MS-B86bl gives ZnAlSiN3 [P21] a volume per atom of 10.5 A^3/atom.
HSE predicts that Pt7Al [Fm-3m] (at the lattice parameters of Ir7Al) (remark: doubtful) has a density of states N(E) averaged over approximately EF ± 0.2 eV of 0.814 states/eV per atom.
GGA-PBEsol gives A15 V3Pd [Pm-3n] a volume per atom of 13.4 A^3/atom. When V3Pd (Pm-3n) is measured, the volume is 14.07 Å³/atom (diffraction).
HSE predicts that Y2CSe [P6_3/mmc] has a lowest zone-center optical phonon frequency (negative if imaginary) of 67.82 cm-1.
MACE-MPA-0 (machine-learned potential) gives InB3Sb2As2 [Amm2] (biaxially strained by -4.5% in the (001) plane, cell otherwise fixed) a strain-induced change in total energy of 47.84 meV/atom and a mean in-plane stress (negative in compression) of -9.955 GPa.
r²SCAN predicts that Sc6Pd3LiAg2 [Immm] has a density of states N(E) averaged over approximately EF ± 0.4 eV of 0.718 states/eV per atom, a Γ-point frequency of the computational cell's topmost phonon branch of 381.1 cm-1 and a mixing energy relative to Sc2PdAg and Sc2PdLi in the Fm-3m structure of -2.506 meV/atom.
GGA-PBEsol gives AlBN2 [Pmn21] (+3% biaxial strain in the (100) plane, other dimensions held) a calculated E_gap of 3.61 eV.
GGA-PBEsol gives CoAsTe [Pmn2_1] (remark: doubtful: two programs disagree under PBEsol) an intraband plasma frequency ωp (isotropic average) of 2.255 eV.
PET-MAD-S 1.6+D3(BJ) (machine-learned potential) gives ordered RbCd0.5Zn0.5Bi [P-6m2] a volume per atom of 36.3 A^3/atom.
GGA-PBEsol gives SrCuLaSe3 [P21/m] a lowest zone-center optical phonon frequency (negative if imaginary) of 40.15 cm-1.
AM05 gives SrZnOTe [P6_3mc] a lowest zone-center optical phonon frequency (negative if imaginary) of 36.60 cm-1, an average high-frequency dielectric constant of 6.154, a long-wavelength index of refraction (isotropic average) of 2.481 and a signed birefringence (nε − nω) of -0.384.
GGA-PBEsol gives ordered PbSnS1.5Se0.5 [Pm] a Voigt–Reuss–Hill shear modulus of 29.42 GPa, a Hill-averaged Young's modulus of 74.83 GPa, a Poisson's ratio from the Hill-averaged bulk and shear moduli of 0.272, an isotropic aggregate VP of 3.721 km s⁻¹, a shear sound speed (polycrystalline) of 2.083 km s⁻¹ and a θD from the mean sound velocity of 235.1 K.
HSEsol gives B2 NiAl a volume per atom of 11.5 A^3/atom. As measured, NiAl (Pm-3m) has a volume of 11.96 Å³/atom (diffraction).
GGA-PBEsol gives Mg3Al2Se6 [R3] a volume per atom of 26.1 A^3/atom.
GGA-PBEsol gives K3Na6As2P [Immm] (+3% biaxial strain in the (010) plane) a strain-induced change in total energy of 5.229 meV/atom and a mean in-plane stress (negative in compression) of 1.115 GPa.
r²SCAN0 gives InSbS4 [P2/m] a calculated direct gap Eg,dir of 2.466 eV.
GGA-PBEsol gives CrMoRu [Imma] a density of states N(E) averaged over approximately EF ± 0.4 eV of 0.787 states/eV per atom, a Voigt–Reuss–Hill shear modulus of 118.1 GPa, a Hill-averaged Young's modulus of 309.9 GPa, a Γ-point frequency of the computational cell's topmost phonon branch of 414.4 cm-1, a mixing energy relative to Cr2Ru and Mo2Ru in the Fd-3m structure of 28.57 meV/atom and a Poisson's ratio from the Hill-averaged bulk and shear moduli of 0.312.
r²SCAN gives Cu2ZnGeS3Te [Cm] a me* of 0.13 m₀.
PET-OMAD-S (machine-learned potential) predicts that In2Ga5N6Sb [R3m] has an enthalpy of formation of -0.25 eV/atom.
EAM (force field) gives TaPtCu [P-6m2] a Voigt–Reuss–Hill shear modulus of 36.61 GPa, a Hill-averaged Young's modulus of 101.9 GPa, a C11 of 205.5 GPa, a C12 of 136.3 GPa, a C13 of 105.0 GPa and a C33 of 329.2 GPa.
r²SCAN gives KTlTeSe4 [Cm] (+2.4% biaxial strain in the (001) plane) a lattice parameter along the a axis of 10.93 Å, a b of 8.731 Å, a unit cell dimension c of 5.128 Å, a mass density of 5.185 g/cm3, a nearest-neighbor distance averaged over all atoms of 2.734 Å and a minimum distance from Tl to its nearest neighbors of 3.310 Å.
MACE-MPA-0 (machine-learned potential) predicts that TiPtCu [P4/nmm] has a volume per atom of 15.0 A^3/atom.
vdW-DF-C09 gives ZnAl2SeTe3 [P1] (remark: doubtful) a reciprocal of the direction-averaged inverse hole effective mass of 0.312 m₀.
mBEEF gives KHg2AlS4 [I222] (at 1 GPa) a calculated direct gap Eg,dir of 2.452 eV.
DFT-LDA predicts that ordered CdS0.2Se0.8 [R3m] has a me* of 0.04 m₀.
HSE gives HfZrCTe [P63mc] a calculated E_gap of 0.00 eV.
GGA-PBEsol gives InGa2AlSb2As2 [Cm] a volume per atom of 27.0 A^3/atom.
HISS gives LaSc2NSe2 [P-3m1] a volume per atom of 18.9 A^3/atom.
PET-OMAD-S (machine-learned potential) gives Ta2TiC3 [I4/mmm] a volume per atom of 10.6 A^3/atom.
HSE predicts that BaHfV2O8 [P-3m1] (+2% biaxial strain in the (10-10) plane) has a calculated E_gap of 4.54 eV.
r²SCAN predicts that ScCu4In [F-43m] (uniaxial strain ∥ [001]: +1.6%) has a mass density of 7.917 g/cm3, a nearest-neighbor distance averaged over all atoms of 2.610 Å, a minimum distance from In to its nearest neighbors of 2.897 Å, a maximum first-shell bond length around indium of 3.044 Å and an average lateral strain of -0.473 %.
GGA-PBEsol predicts that GaAl4N5 [Immm] has a lowest zone-center optical phonon frequency (negative if imaginary) of 166.3 cm-1, an average high-frequency dielectric constant of 5.613, a Tr(κL)/3 at 300 K of 27.96 W/m·K, a Tr(κL)/3 at 300 K with zero isotopic mass variance of 28.11 W/m·K and a long-wavelength index of refraction (isotropic average) of 2.369.